First-principles data

Q: What does DFT-PBEsol give for the (100) face of Si₂CGe in Pmn2₁, No. 31 (t_film = 6.6 Å)?
A: The surface energy γ is 0.86 J m⁻².

Q: What does SCAN give for a nanosheet of GaTeCl in Pnnm, No. 58 (2 monolayers)?
A: The electron affinity χ is 4.26 eV.

Q: What does PET-OMat-S (machine-learned potential) give for Na3AgSb4Se7S in Cm?
A: The GH is 15.09 GPa, the polycrystalline Young's modulus (Hill) is 35.91 GPa, the maximum phonon frequency at Γ (simulation cell) is 229.1 cm⁻¹, the mixing energy relative to Ag₄Sb₄Se₇S and Na₄Sb₄Se₇S in the R3m structure is 2.970 meV/atom, the Poisson's ratio (Voigt–Reuss–Hill average) is 0.190 and the isotropic aggregate VP is 2.822 km s⁻¹.

Task: estimate the DFT-PBE result for ThCr2Si2-type Ba122 (remark: doubtful).
Answer: E_f -0.53 eV per atom

Q: What does DFT-HSE06 give for neutral Li at an interstitial site (Liᵢ) in Al₄ZnMnTe₈ in P1, No. 1 (cell size N_atoms = 28)?
A: The theoretical max. energy gap near EF is 1.430 eV, the theoretical electronic gap between occupied and empty levels is 0.104 eV, the M_tot per cell is 9 μ_B and the maximum site-projected spin moment is 4.330 μ_B.

Q: What does SevenNet-0 (machine-learned potential) give for VNbTa₂Ti₂C₆ in Amm2, No. 38?
A: The vt (polycrystal) is 3.823 km s⁻¹ and the Debye temperature (elastic) is 579.5 K.

Q: What does WC give for a neutral O vacancy (VO) (next to 3 Si) in SnSi₃O₈ in Cmmm, No. 65 (24-atom simulation cell, with respect to the elemental phases) (remark: doubtful: it includes the strain energy of another functional's geometry)?
A: The ΔEf is 6.22 eV.

Q: What does DFT-PBEsol give for a (100) slab of ZrTaN (around 8 angstroms thick, outermost zirconium swapped out for hafnium)?
A: The mean nearest-neighbour distance is 2.115 Å, the vertical distance between the top and bottom atoms is 6.155 Å and the dNN between a substituted site and the rest of the film is 2.065 Å.

Q: What does MS2 give for a substitutional As impurity at the Si site (AsSi) in FeSi-type cobalt monosilicide (1 out of 16) (remark: doubtful: it includes the strain energy of another functional's geometry)?
A: The substitution energy E_sub is 1.13 eV.

Task: estimate the MACE-MPA-0 (machine-learned potential) result for ZnCdMgO₃ in P3m1, No. 156.
Answer: lowest zone-centre optic mode frequency (negative when imaginary) 53.58 cm⁻¹

Q: What does DFT-PBE give for the (101̄0) face of AlZrN₂ in P3̄m1, No. 164 (t_film = 7.8 Å)?
A: The mean nearest-neighbour distance is 2.068 Å, the vertical distance between the film's topmost and bottommost nuclei is 6.526 Å and the minimum distance between any two atoms is 1.995 Å.

Task: estimate the r2SCAN+rVV10 result for a nanosheet of Al₂CrMnO₄Cl₄ in Fmm2, No. 42 (2 monolayers).
Answer: cleavage energy Ecl 0.25 J m⁻²

Q: What does DFT-PBE give for the (100) surface of AlB2N3 in Imm2 (4.1 Å film)?
A: The VBM depth below vacuum is 5.48 eV.

Task: estimate the DFT-r2SCAN result for a neutral Se vacancy (VSe) (site 2 of 2) in Mo₂S₂SeTe in P3m1, No. 156 (36-atom simulation cell, with respect to the elemental phases) (remark: doubtful: it includes the strain energy of another functional's geometry).
Answer: ΔEf 2.91 eV

Task: estimate the rSCAN result for L12 Pd3Pt in Pm-3m (remark: doubtful: it includes the strain energy of another functional's geometry).
Answer: ΔE_mix vs. Fm3̄m Pt and Fm3̄m Pd -22.07 meV/atom

Task: estimate the DFT-PBEsol result for the (112̄0) face of CaKCO₃F in P6̄m2, No. 187 (t_film = 12.7 Å).
Answer: mean nearest-neighbour distance 1.762 Å, vertical distance between the film's topmost and bottommost nuclei 12.23 Å and minimum distance between any two atoms 1.266 Å

Q: What does DFT (LDA) give for the (100) face of rutile (titanium dioxide) (t_film = 11.6 Å)?
A: The VBM depth below vacuum is 7.94 eV.
When TiO2 (P42/mnm) is measured, the ionisation energy is 7.57 eV (single crystal, (001) face, UPS work function plus XPS valence-band edge).

Q: What does MACE-MPA-0 (machine-learned potential) give for a neutral O vacancy (site 3 of 3) in BaSr4O5 in Immm (30-atom cell, from the pure elements)?
A: The ΔEf is 5.82 eV.

Q: What does r2SCAN+rVV10 give for a neutral Bi vacancy (VBi) in α-bismuth ferrite (cell size N_atoms = 40)?
A: The M_tot per cell is 1 μ_B and the maximum site-projected spin moment is 3.734 μ_B.

Task: estimate the DFT-PBE result for InAgRbCsCl₆ in F4̄3m, No. 216.
Answer: Debye temperature (elastic) 167.6 K

Q: What does DFT-PBE give for the (100) face of NiAuLi₂O₄ in I4̄m2, No. 119 (t_film = 8.6 Å)?
A: The surface energy γ is 0.11 J m⁻².

Task: estimate the GLLB-SC result for the (110) face of B1 sodium chloride (t_film = 21.8 Å).
Answer: theoretical bandgap energy 9.19 eV
Experimentally, bulk NaCl (cubic, Fm-3m) has a band gap of 8.8 eV.

Q: What does DFT-PBE give for the (001) surface of MgAg2 in Cmcm (9.5 Å film) (remark: doubtful: the k-mesh, or the interpolation on it, may be too coarse)?
A: The E_vac − EF is 4.19 eV.

Task: estimate the DFT-PBE result for the (110) face of CoFeB in Fmmm, No. 69 (t_film = 3.6 Å).
Answer: E_vac − EF 4.33 eV

Q: What does DFT-PBEsol give for the (112̄0) face of gamma-molybdenum monocarbide in P6̄m2, No. 187 (t_film = 4.3 Å)?
A: The surface energy γ is 3.79 J m⁻².

Q: What does optB88-vdW give for Na₂RbBO₃ in Pmmn, No. 59?
A: The theoretical max. energy gap near EF is 3.218 eV and the theoretical electronic gap between occupied and empty levels is 3.218 eV.

Task: estimate the rev-vdW-DF2 result for the (0001) face of 4H-germanium in P6₃/mmc, No. 194 (6.7 Å thick hydrogen-passivated film).
Answer: electron affinity χ 4.26 eV

Q: What does DFT-PBEsol give for PdTiSi₂ in Pmc2₁, No. 26?
A: The lowest zone-centre optic mode frequency (negative when imaginary) is 92.08 cm⁻¹.

Task: estimate the MS2 result for KMg2Zn2AsO3 in Amm2 (remark: doubtful: it includes the strain energy of another functional's geometry).
Answer: E_f -1.32 eV per atom

Q: What does PBE+D3(BJ) give for VS2 in P-3m1?
A: The a-axis lattice constant is 3.138 Å, the unit-cell edge length c is 5.609 Å, the mass density is 3.994 g/cm3, the mean nearest-neighbour distance is 2.331 Å and the mean interlayer distance is 5.609 Å.
Experimentally, VS2 (P-3m1) has a = 3.221, c = 5.755 Å (octahedral coordination).

Q: What does DFT (LDA) give for PbMg₃O₄ in I4mm, No. 107?
A: The average electron effective mass is 0.80 mₑ.

Task: estimate the DFT-PBEsol result for MoTaN₂ in P3̄m1, No. 164.
Answer: E_f -0.86 eV per atom